r²SCAN+rVV10 run on HgZn4S5 (I-4, #82) finished: density = 5.06 g/cm³, energy above competing phases = 13 meV/atom, cohesive energy = 3.10 eV/atom
G0W0 with spin-orbit coupling run on Pb2Sb2Te5 (P-3m1, #164) finished: calculated band gap = 0.21 eV
r²SCAN+rVV10 run on KSrDyWO6 (F-43m) finished: formation energy = -3.02 eV per atom
DD-r²SCANH with spin-orbit coupling run on SnS2 (Fd-3m, #227) finished: calculated band gap = 2.46 eV [observed: SnS2 (2H polytype, hexagonal layered, P-3m1): band gap 2.25 eV (single crystal, 300 K, FTIR optical absorption)]
r²SCAN+rVV10 run on ThWSn2 (Pnma, #62), (011)-oriented surface finished: work function = 3.51 eV
DFT-r2SCAN run on RbZn11 (I41/amd, #141) finished: net magnetic moment = 0.00 μB per atom
DFT-PBEsol run on Na2SnSe3 (P21/c, #14) finished: shear modulus = 7 GPa, Young's modulus = 18 GPa
learned potential, on a structure that it relaxed and DFT didn't run on HfZnGe2 (P4/nmm, #129), (001)-oriented surface finished: adsorption energy of CO by a learned potential, on a structure that it relaxed and DFT didn't = -0.85 eV
DFT-r2SCAN run on Ba6Ca7 (C2/m, #12) (remark: the magnetic order is undecided) finished: net magnetic moment = 0.04 μB per atom
DFT-r2SCAN run on TiAl2 (I41/amd, #141) finished: shear modulus = 90 GPa, Young's modulus = 215 GPa
r²SCAN+U run on YZn15V16O48 (P1, #1) finished: volume = 10.7 Å³ per atom
DFT-r2SCAN run on Bi16AuSc15S48 (R3, #146) finished: net magnetic moment = 0.00 μB per atom
DFT-r2SCAN run on Ag16Ga8Al8OSe31 (P1, #1) finished: density = 5.31 g/cm³, energy above competing phases = 35 meV/atom, cohesive energy = 3.45 eV/atom
r²SCAN+U run on Y3VO6 (R-3, #148), (21-34)-oriented surface finished: adsorption energy of NH3 on a metal or metalloid ion = -1.28 eV
DFT-r2SCAN run on GdAl2Ge2 (P-3m1, #164) finished: density = 5.64 g/cm³, energy above competing phases = -47 meV/atom, cohesive energy = 4.27 eV/atom, states at Fermi level = 0.33 per eV per atom
DFT-r2SCAN run on Ba2CaWO6 (I4/m, #87) finished: formation energy = -3.07 eV per atom